DFT results

With DD-RSH-CAM, we obtain for InKO2 in P6_3/mmc a calculated bandgap energy of 5.01 eV.
Calculations on InNb2Ta in P2/c (2:2 superlattice) with HSE06 yield a calculated bandgap energy of 0.00 eV.
Calculations on Cr2CN in P-6m2 (1 + 1 superlattice) with LAK yield a calculated bandgap energy of 0.00 eV.
Calculations on BaFeO6RuSr in F-43m (1:1 superlattice) with LAK (remark: not the ground state) yield a calculated bandgap energy of 0.46 eV.
With revTPSS, we obtain for AgPt2 in P-3m1 a calculated bandgap energy of 0.00 eV.
With HSEsol, we obtain for monoclinic copper germanium sulphide a calculated bandgap energy of 1.13 eV. When it is measured, the band gap is 1.59 eV (exciton photoluminescence).
With sX-LDA, we obtain for Cu2SSeSr2Te4Y2 in Amm2 a calculated bandgap energy of 1.08 eV.
Calculations on As2Br2MoW in P3m1 with GW (G₀W₀@HSE06) yield a calculated bandgap energy of 1.07 eV.
With HSE06, we obtain for monoclinic Ba2BiO6Sb (1:1 superlattice) a calculated bandgap energy of 2.82 eV.
Calculations on Pd5Pt5Ru2 in Pmmm (1:1 superlattice) with PBEsol yield a calculated bandgap energy of 0.00 eV.
Calculations on BCW in P2/c (2:2 superlattice) with HISS yield a calculated bandgap energy of 0.00 eV.
With r2SCAN, we obtain for Co2Ta2TiZr in Cmmm (1:1 superlattice) a calculated bandgap energy of 0.00 eV.